As measured, Mg2GeO4 (Fd-3m) has a volume of 10.01 Å³/atom (diffraction). When magnesium orthogermanate [Imma] is calculated with r2SCAN, the volume is 10.3 Å^3/atom. As measured, Lu2Si2O7 (C2/m) has a thermal conductivity of 8.7 W/(m K) (polycrystal, 295 K, steady-state thermoreflectance). When C-type lutetium pyrosilicate (temperature: 300) is calculated with Boltzmann equation in PET-MAD, on a structure that the potential relaxed and DFT didn't, the mean LTC at 300 K (phonon Boltzmann equation, machine-learned force field) is 7.45 W m-1 K-1, the phonon thermal conductivity in the direction of highest conductivity at 300 K from Boltzmann transport calculations with an ML potential is 9.19 W m-1 K-1, the smallest principal value of the MLIP-based BTE lattice thermal conductivity tensor at 300 K is 5.86 W m-1 K-1, the κ_ph anisotropy ratio (max/min, 300 K, MLFF + BTE) is 1.57, the mean phonon thermal conductivity κ_ph at 300 K for isotopically pure material (Boltzmann transport, machine-learned force field) is 7.45 W m-1 K-1 and the average phonon linewidth-to-frequency ratio at 300 K from the Boltzmann transport equation with a machine-learned interatomic potential is 1.92 %. When BaSn3S4 [Pm] is calculated with HSE06, the calculated VBM–CBM gap is 1.26 eV. When Tl₂InAlTe₄ [P4/nbm] (temperature: 600, bands: hse06, carriers: electrons, doping: 19) is calculated with strained cells' levels (r2SCAN, without spin-orbit coupling), the deformation potential Ξ of the conduction band is 2.2 eV. We ran r2SCAN, for the best-conducting or the mean polarisation on BaCa₈Pd [P-31m] and found that its lowest plasmon resonance energy (max-conductivity or avg. polarization) is 4.15 eV. When the (100) RhPdBe₂ surface [Fm-3m] is calculated with PBEsol, the surface formation energy is 2.62 J/m². In the lab, Ca2Ta2O6F (Fd-3m) shows a volume of 12.86 Å³/atom (diffraction). When Ca₂Ta₂O₆F [Fd-3m] is calculated with r2SCAN, the volume is 12.5 Å^3/atom. When MgBe5N4 [R3m] is calculated with r2SCAN, the theoretical density is 2.88 g/cm^3, the decomposition energy (negative if stable) is 62 meV per atom and the atomisation energy per atom is 5.14 eV/atom. We ran r2SCAN on LuScNi₄B₄C₂ [P4/mmm] and found that its volume is 10.2 Å^3/atom. We ran r2SCAN+rVV10 on eulytite (bismuth orthosilicate) and found that its magnetic moment per atom is 0.00 μ_B/atom. We ran strained cells' stresses (r2SCAN+rVV10) on Sn2SbTe2 [R3m] (temperature: 300, bands: hse06, carriers: electrons, doping: 19) and found that its longitudinal elastic constant c_l (input to AMSET) is 67 GPa. When NH4In4IBr4 [P-4] is calculated with r2SCAN+rVV10, the magnetic moment per atom is 0.00 μ_B/atom.